Computed values

MS-PBEl predicts that Hf<sub>2</sub>Ta<sub>2</sub>C<sub>3</sub>N (space group #47) has a V/N of 11.6 A^3/atom. MS1 predicts that Si-III (-0.5% equibiaxial strain in (111)) has a V/N of 18.1 A^3/atom. Measurements on unstrained Si (Ia-3) find a volume of 18.26 Å³/atom (diffraction). r²SCAN gives cubic Laves phase YbCo<sub>2</sub> (+3% equibiaxial strain in (001)) a V/N of 15.1 A^3/atom. In the lab, unstrained YbCo2 (Fd-3m) shows a volume of 15.04 Å³/atom (diffraction). PET-MAD-S 1.6 (machine-learned potential) predicts that Sr<sub>2</sub>MgSb<sub>2</sub> (space group #36) (uniaxial [001] strain of -1.6%) has a V/N of 33.8 A^3/atom. r2SCAN+SOC predicts that HfIn<sub>3</sub>N<sub>4</sub> (space group #221) has a V/N of 12.8 A^3/atom. PET-MAD-S 1.6 (machine-learned potential) gives scheelite SrWO<sub>4</sub> (uniaxial [110] strain of -1.6%) a V/N of 14.6 A^3/atom. r2SCAN+D4 predicts that SbAsN6 (space group R3) has a V/N of 11.6 A^3/atom. GGA-PBEsol gives ordered In<sub>0.75</sub>Al<sub>0.25</sub>P<sub>0.25</sub>As<sub>0.75</sub> (space group #25) a V/N of 26.0 A^3/atom. PET-MAD-S 1.6 (machine-learned potential) predicts that SrTe (space group P63/mmc) (at 1.5 GPa) has a V/N of 36.5 A^3/atom. MACE-MPA-0 (machine-learned potential) gives ZrCo<sub>2</sub>Sb<sub>2</sub> (space group #139) (remark: doubtful: it relaxed to a cell whose proportions differ from the given one's by over 8%) a V/N of 17.7 A^3/atom. HSE06 gives Pd<sub>5</sub>Ag<sub>4</sub> (space group #139) a V/N of 16.0 A^3/atom. r²SCAN predicts that KBaBO<sub>3</sub> (space group #12) has a V/N of 15.4 A^3/atom. r2SCAN+D3(BJ) predicts that ZrPt<sub>2</sub>SSe<sub>5</sub> (space group #156) has a V/N of 22.1 A^3/atom. LDA gives In2BiSbO8 (space group Immm) a V/N of 12.6 A^3/atom. PET-OMAD-S (machine-learned potential) predicts that SrCaAuAl (space group #38) has a V/N of 28.3 A^3/atom. rVV10 gives TiPt2S3Se3 (space group P3m1) (-3% biaxial strain in the (0001) plane) a V/N of 20.8 A^3/atom. PET-OMAD-S (machine-learned potential) predicts that Ta3Nb3Ru2 (space group I4mm) has a V/N of 16.5 A^3/atom. r2SCAN+rVV10 predicts that Zr2RuZn (space group P4/mmm) has a V/N of 17.7 A^3/atom. rev-vdW-DF2 gives body-centered cubic V a V/N of 13.2 A^3/atom. When V (Im-3m) is measured, the volume is 13.88 Å³/atom (diffraction). PET-OMAD-S (machine-learned potential) predicts that Ta<sub>3</sub>AlC<sub>2</sub> MAX phase has a V/N of 13.1 A^3/atom. In experiments on it, the volume is 13.32 Å³/atom (293 K, diffraction). HSE12s gives CaMgSi (space group #216) a V/N of 25.5 A^3/atom. As measured, CaMgSi (Pnma) has a volume of 22.93 Å³/atom (296 K, diffraction). HSE06 gives ordered Mg<sub>0.5</sub>Zn<sub>0.5</sub>Hf<sub>1.25</sub>Zr<sub>0.75</sub> (space group #44) a V/N of 21.6 A^3/atom. r²SCAN gives Ca<sub>3</sub>Cd<sub>2</sub>P<sub>4</sub> (space group #12) a V/N of 22.3 A^3/atom. PET-OMAD-S (machine-learned potential) predicts that ZrSi<sub>3</sub>C<sub>4</sub> (space group #38) has a V/N of 11.8 A^3/atom.